compound; symmetry; functional; result; experiment
C5H5Cl3Ti; P21/m, monoclinic; DD-RSH-CAM; theoretical energy gap 5.66 eV; -
chalcopyrite InAgTe2; -; PBEsol+D3; volume per atom 31.7 Å^3/atom; volume = 33.02 Å³/atom (diffraction)